First-principles data

C14H18O8 (P21) / r²SCAN+rVV10 / volume: 8.9 Å3/atom
Cs2KBiCl6 (P21/c) / r²SCAN+rVV10 / volume: 34.6 Å3/atom
Rb2YZn3F12 (R-3m) / r2SCAN / volume: 16.1 Å3/atom
Mg3RhAl3Si2 (P-62m) / r2SCAN / volume: 16.9 Å3/atom
BaAu6Sn8 (R-3) / r2SCAN / volume: 26.8 Å3/atom
filled skutterudite EuFe4Sb12 / r2SCAN / volume: 22.9 Å3/atom
KAuCl4 (P21/c) / r²SCAN+rVV10 / volume: 26.9 Å3/atom [lab value: volume = 27.61 Å³/atom (diffraction)]
CaV4O10 (Pmm2) / r²SCAN+U / volume: 12.9 Å3/atom
LiPbVO5 (C2/c) / r2SCAN / volume: 14.1 Å3/atom
ScMgHf2N (P4/mmm) / r2SCAN / volume: 17.8 Å3/atom
CeAmV2O8 (I-4m2) / r²SCAN+U / volume: 14.5 Å3/atom
MoCrMnGa (F-43m) / r2SCAN / volume: 14.4 Å3/atom